DFT results

In experiments on AuSn2 (Pbca), the formation enthalpy is -10.14 kcal/mol (298.15 K). Calculations on AuSn₂ (space group Fm3̄m, #225) with r2SCAN yield an energy of formation of -0.03 eV/atom.
Calculations on InN₂Sc (space group P3m1, #156) with PBE yield an energy of formation of -0.79 eV/atom.
Calculations on Ge₃W₂ (space group I4/mmm, #139) with WC (remark: doubtful: it includes the strain energy of another functional's geometry) yield an energy of formation of 0.21 eV/atom.
With PET-MAD-S 1.6 (machine-learned potential), we obtain for TiRhAl2 (space group P-6m2) a bulk modulus of 125 GPa.
Calculations on BRuZr₂ (space group P6₃/mmc, #194) with r2SCAN yield a bulk modulus of 153 GPa.
Calculations on AlMoN₂ (space group P3m1, #156) with PBEsol yield a volume of 11.0 Å³/atom.
Experiment gives O2Si (P3121) a volume of 12.56 Å³/atom (298 K, diffraction). With PBEsol, we obtain for α-quartz O₂Si a volume of 12.9 Å³/atom.
With LDA, we obtain for TiCu2Al (space group P4mm) an energy of formation of -0.20 eV/atom.
With PET-OMAD-S (machine-learned potential), we obtain for Al₂Ta₃W₃ (space group R32, #155) an energy of formation of -0.10 eV/atom.
Calculations on MoSi₂Zr (space group R3̄m, #166) with PBEsol+SOC (remark: doubtful: it includes the strain energy of another functional's geometry) yield an energy of formation of -0.29 eV/atom.
Experimentally, ZnS (F-43m) at ambient pressure has a volume of 20.51 Å³/atom (diffraction). Calculations on zinc-blende ZnS (space group F-43m) (at 6 GPa) with PBEsol yield a volume of 18.0 Å³/atom.
Experimentally, unstrained AsGa (F-43m) has a transverse speed of sound of 3.35 km/s (single crystal, 300 K, piezoelectrically active shear mode) and a Debye temperature of 362 K (273.2 K, calorimetric). With PBEsol, we obtain for AsGa (under uniaxial strain of -1% in the [110] direction) a transverse speed of sound in a polycrystal of 2.849 km/s and an elastic Debye temperature of 333.2 K.
Calculations on SrZn₅ (space group P6/mmm, #191) with PBE yield a calculated band gap of 0.00 eV.
Calculations on NaSbSr (space group P6̄2m, #189) (using the NaSrAs cell parameters) with HSE06@PBE yield a calculated smallest direct gap of 1.534 eV.
In experiments on Ti (P63/mmc) at ambient pressure, the volume is 17.66 Å³/atom (diffraction). Calculations on alpha-Ti (space group P6₃/mmc, #194) (pressurized to 3 GPa) with r2SCAN yield a volume of 16.9 Å³/atom.
With PBEsol, we obtain for tetragonal H₂Ti (pressurized to 2.5 GPa) a density of states within about 0.2 eV of the Fermi level of 0.356 states/eV per atom, a mean Fermi velocity of 2.619 10⁵ m/s, a Drude plasma energy (mean over directions) of 3.233 eV, a Drude plasma energy (in the basal plane) of 3.155 eV, a Drude plasma energy (along c) of 3.384 eV and a resistivity times mean free path, ρλ (mean over directions) of 15.11 10⁻¹⁶ Ω m².